First-principles data

PBEsol gives rhombohedral ScZnInO4 in R3m (+1.5% (0001) biaxial strain) a calculated E_gap of 1.73 eV.
HSE06@PBE gives orthorhombic ordered ZrSi0.5Ge0.5O4 in Pmmm (-0.5% (010) biaxial strain) a calculated E_gap of 3.39 eV.
GW (G0W0@PBE) predicts that SrCaO2 in P-6m2 (+2% uniaxial strain along [1-100]) has a calculated E_gap of 4.70 eV.
PBE gives orthorhombic ordered In0.5Ga0.5Se0.25Te0.75 in Fmm2 (under uniaxial strain of +3% in the [010] direction) a calculated E_gap of 0.00 eV.
r2SCAN predicts that tetragonal TiNbCuAl5 in P4/mmm (+1% (001) biaxial strain) has a calculated E_gap of 0.00 eV.
rev-vdW-DF2 gives orthorhombic TaMo2ReS8 in Pmm2 ((010) biaxial strain, ε∥ = -1.5%, ε⊥ = 0) (remark: doubtful: the result may have an error that comes from the set-up or the analysis) a calculated E_gap of 0.00 eV.
PBE+D3(BJ) gives cubic CsO4Cl in F-43m a calculated E_gap of 5.46 eV.
PBE predicts that orthorhombic ordered Ta1.5Nb0.5O5 in Amm2 has a calculated E_gap of 2.76 eV.
HSE06@PBE predicts that SnGe2SiO8 in P3 (at 15 GPa) has a calculated E_gap of 5.04 eV.
HSE06@PBE predicts that rhombohedral PbAl2HfO6 in R32 has a calculated E_gap of 3.81 eV.
PBEsol predicts that hexagonal LaCrGe3 in P6_3/mmc (under uniaxial strain of -1.5% in the [11-20] direction) has a calculated E_gap of 0.00 eV. Experimentally, unstrained LaCrGe3 (hexagonal, P63/mmc) has a band gap of 0 eV (metallic, no gap).
PBE predicts that RuNiGe2 in P21/m (+1.2% biaxial strain in the (001) plane) has a calculated E_gap of 0.00 eV.
PBE predicts that rhombohedral RuCo2NiSi8 in R3m (under uniaxial strain of -2% in the [1-100] direction) has a calculated E_gap of 0.00 eV.
PBE+D3(BJ) gives orthorhombic SiO2 in Cmce (under uniaxial strain of +0.5% in the [010] direction) a calculated E_gap of 6.25 eV. Measurements on unstrained SiO2 (amorphous, fused silica) find a band gap of 9.0 eV (298 K).
LDA predicts that orthorhombic TiSiO4 in Cmmm (at the lattice parameters of SnSiO4) has a calculated E_gap of 0.90 eV.
B3LYP gives rhombohedral ordered In0.5Ga0.5Se0.5Te0.5 in R3m (+1.5% (0001) biaxial strain) (remark: doubtful: the step to a band edge, which was taken from another method's bands, may not hold here) a calculated E_gap of 0.32 eV.